First-principles data

Task: estimate the HSE result for trigonal In$_{2}$GaAlN$_{4}$ [#156].
Answer: average volume per atom 13.1 A^3/atom

Task: estimate the PET-OMAD-S (machine-learned potential) result for monoclinic InSbTe$_{2}$ [#8].
Answer: average volume per atom 31.4 A^3/atom

Task: estimate the r²SCAN result for hexagonal CuAg$_{4}$In$_{3}$ [#187].
Answer: average volume per atom 19.6 A^3/atom

Q: What does rVV10+U give for tetragonal CaNiZnAl$_{2}$ [#107]?
A: The average volume per atom is 18.4 A^3/atom.

Q: What does GGA-PBEsol give for cubic LiAgTe [#216]?
A: The average volume per atom is 22.9 A^3/atom.

Task: estimate the r²SCAN result for tetragonal LiYS$_{2}$ [#141].
Answer: average volume per atom 20.6 A^3/atom

As measured, unstrained PbTiO3 (P4mm) has a volume of 12.67 Å³/atom (158 K, diffraction).
Q: What does GGA-PBEsol give for tetragonal PbTiO3 [P4mm] (-2.4% uniaxial strain along [100])?
A: The average volume per atom is 13.0 A^3/atom.

Q: What does r²SCAN give for TiTaZrAl5 [P4/mmm]?
A: The average volume per atom is 16.7 A^3/atom.

Q: What does r²SCAN give for hexagonal Nb$_{4}$C$_{2}$PS [#187]?
A: The average volume per atom is 13.7 A^3/atom.

Task: estimate the HISS result for orthorhombic Rb$_{2}$IBrF$_{2}$ [#63].
Answer: average volume per atom 28.9 A^3/atom

Task: estimate the GGA-PBEsol result for tetragonal Rb$_{2}$Sc$_{2}$F$_{4}$Br$_{3}$Cl [#107].
Answer: average volume per atom 24.2 A^3/atom

Task: estimate the LDA result for HfPt2Cu [P4/mmm].
Answer: average volume per atom 14.9 A^3/atom

Experimentally, Se (R-3) has a volume of 27.51 Å³/atom (diffraction).
Q: What does rev-vdW-DF2 give for rhombohedral Se (selenium) [#148] (remark: doubtful)?
A: The average volume per atom is 26.8 A^3/atom.

When unstrained HgS (F-43m) is measured, the volume is 25.05 Å³/atom (diffraction).
Task: estimate the GGA-PBEsol result for β-HgS [F-43m] (+0.5% uniaxial strain along [001]).
Answer: average volume per atom 25.6 A^3/atom

When unstrained Cu2ZnSiS4 (Pmn21) is measured, the volume is 18.26 Å³/atom (296 K, diffraction).
Task: estimate the PET-MAD-S 1.6 (machine-learned potential) result for wurtz-stannite copper zinc silicon sulfide (uniaxially strained by +0.75% along [001]).
Answer: average volume per atom 18.0 A^3/atom

Task: estimate the PET-OMat-S (machine-learned potential) result for orthorhombic ZrPtPdZn [#44].
Answer: average volume per atom 16.8 A^3/atom

Task: estimate the PET-OMAD-S (machine-learned potential) result for trigonal KYSe$_{2}$ [#164].
Answer: average volume per atom 28.5 A^3/atom

Q: What does r²SCAN give for rhombohedral Ti$_{2}$Ni$_{2}$GeSi [#160]?
A: The average volume per atom is 14.5 A^3/atom.

Q: What does PBEsol+D3(BJ) give for tetragonal Ga$_{4}$PN$_{2}$Sb [#115]?
A: The average volume per atom is 16.6 A^3/atom.

Q: What does r2SCAN+D3(BJ) give for orthorhombic NbW [#67]?
A: The average volume per atom is 16.6 A^3/atom.

Q: What does GGA-PBEsol give for orthorhombic Ag$_{2}$CuIn [#44]?
A: The average volume per atom is 16.4 A^3/atom.

Experimentally, unstrained AgAlSe2 (I-42d) has a volume of 23.83 Å³/atom (diffraction).
Task: estimate the GGA-PBEsol result for chalcopyrite silver aluminum selenide (uniaxially strained by +2% along [100]).
Answer: average volume per atom 24.1 A^3/atom

When MgTe (P63mc) is measured, the volume is 33.00 Å³/atom (diffraction).
Task: estimate the GGA-PBEsol result for zinc blende magnesium telluride.
Answer: average volume per atom 33.3 A^3/atom

Task: estimate the PET-OMat-S (machine-learned potential) result for tetragonal Ta$_{4}$WRu [#123].
Answer: average volume per atom 17.1 A^3/atom

Q: What does r²SCAN give for Y2Rh4AlGa3 [Amm2]?
A: The average volume per atom is 17.7 A^3/atom.

Task: estimate the r²SCAN result for monoclinic VPt$_{2}$Ni$_{2}$ [#12].
Answer: average volume per atom 12.9 A^3/atom

Task: estimate the Hartree-Fock result for rhombohedral Ga$_{2}$Al$_{5}$As$_{2}$Sb$_{5}$ [#160].
Answer: average volume per atom 28.4 A^3/atom

Q: What does r²SCAN give for cubic BeCd$_{3}$Te$_{4}$ [#215]?
A: The average volume per atom is 31.7 A^3/atom.

Q: What does r²SCAN give for cubic Si$_{4}$C$_{3}$Ge [#215] ((001) in-plane biaxial strain of +0.5%)?
A: The average volume per atom is 12.7 A^3/atom.

Task: estimate the GGA-PBEsol result for monoclinic Sr$_{2}$HgO$_{2}$Cl$_{2}$ [#12] ((001) in-plane biaxial strain of +1%).
Answer: average volume per atom 21.8 A^3/atom

Task: estimate the PBEsol+U result for LaIr [P63/mmc].
Answer: average volume per atom 24.3 A^3/atom

Q: What does SG4 give for hexagonal Ag$_{4}$Pt$_{2}$InAl [#187]?
A: The average volume per atom is 17.7 A^3/atom.